Q: What does PET-OMat-S (machine-learned potential) give for Ca2Co4B4ON (space group No. 65) (remark: without LO-TO splitting)?
A: The ω_max(Γ) is 1168 cm⁻¹.

Task: estimate the DFT-PBEsol result for Sr2AuP (space group No. 160).
Answer: single-crystal elastic constant C33 52.44 GPa, single-crystal elastic constant C44 17.81 GPa, Voigt-Reuss-Hill Poisson ratio ν_VRH 0.291, isotropic aggregate V_P 3.212 km s⁻¹, aggregate shear-wave velocity V_S 1.744 km s⁻¹ and Debye temperature (elastic) 185.5 K

Q: What does DFT-r2SCAN give for TaPt2 (space group No. 63) (+1.5% strain along the [100] axis, no transverse cell relaxation) (remark: without LO-TO splitting)?
A: The ω_max(Γ) is 173 cm⁻¹.

Q: What does SevenNet-l3i5 (machine-learned potential) give for Mg2IrPtCu4 (space group No. 139)?
A: The volume is 14.1 Å³/atom.

Task: estimate the DFT-HSE06 result for K2Pd3Te4 (space group No. 69).
Answer: formation enthalpy -0.81 eV/atom

Q: What does PET-MAD-S 1.6 (machine-learned potential) give for Y2Zn6Mg (space group No. 164)?
A: The bulk elastic modulus is 66 GPa.

Q: What does DFT-r2SCAN give for cubic ZrO2?
A: The crystal density is 6.209 g cm⁻³, the average distance from each atom to its closest neighbor is 2.204 Å, the lattice constant a is 5.089 Å and the d_min(Zr–any atom) is 2.204 Å.
In experiments on it, the density is 5.89 g/cm³ (cubic, single crystal, synthetic gem cubic zirconia) and a = 5.117 Å (cubic fluorite).

Q: What does BLYP give for ScAlN2 (space group No. 59) (+1.5% [100] uniaxial strain)?
A: The volume is 10.4 Å³/atom.

Q: What does HSEsol give for VWRhPt (space group No. 47) (+4.5% shear, axes [100] and [001]) (remark: without LO-TO splitting)?
A: The ω_max(Γ) is 268 cm⁻¹.

Q: What does DFT (LDA) give for Li2YSbTe4 (space group P2/m)?
A: The formation enthalpy is -0.88 eV/atom.

Q: What does PET-OMAD-S (machine-learned potential) give for Ca4CdTe5 (space group No. 139)?
A: The volume is 30.4 Å³/atom.

Q: What does rVV10 give for ZrTaS4 (space group No. 8)?
A: The bulk elastic modulus is 47 GPa.

Task: estimate the DFT-PBEsol result for cubic Ca2Ge ((001) biaxial strain, ε = -1.5%).
Answer: volume 29.3 Å³/atom
Experimentally, unstrained Ca2Ge (P63mc) has a volume of 31.39 Å³/atom (diffraction).

Task: estimate the DFT (LDA) result for Mg5CdPt4Au2 (space group No. 139).
Answer: volume 15.8 Å³/atom

Q: What does r²SCAN+SOC give for V4CN3 (space group No. 10)?
A: The formation enthalpy is -1.04 eV/atom.

Q: What does MACE-MPA-0 (machine-learned potential) give for MgInAlO4 (space group R3m) (+1% uniaxial strain along [0001])?
A: The volume is 11.6 Å³/atom.

Q: What does DFT-PBEsol give for Cd4MgS4Se (space group No. 160) ((11-20) biaxial strain, ε = +0.8%) (remark: doubtful)?
A: The static dielectric constant ε_0 is 9.5.

Q: What does DFT-PBEsol give for ZrHf2W (space group No. 123)?
A: The bulk elastic modulus is 127 GPa.

Q: What does DFT-r2SCAN give for Sr2Cu2In (space group No. 71)?
A: The formation enthalpy is -0.22 eV/atom.

Q: What does HSEsol+SOC give for HfTiBS (space group P63mc)?
A: The volume is 14.1 Å³/atom.

Task: estimate the HISS result for SrCu2SiS4 (space group No. 121).
Answer: electron band mass 0.47 m0

Q: What does DFT-HSE06 give for CaGeO (space group No. 129) (lattice parameters set to CaGeN values)?
A: The computed energy gap is 0.00 eV.

Task: estimate the PET-OMat-S (machine-learned potential) result for MgTiPtPd (space group No. 216).
Answer: bulk elastic modulus 138 GPa

Task: estimate the DFT-HSE06 result for trirutile ZnTa2O6 (-3% [001] uniaxial strain).
Answer: computed energy gap 4.51 eV
In experiments on unstrained ZnTa2O6 (Pbcn), the band gap is 4.36 eV.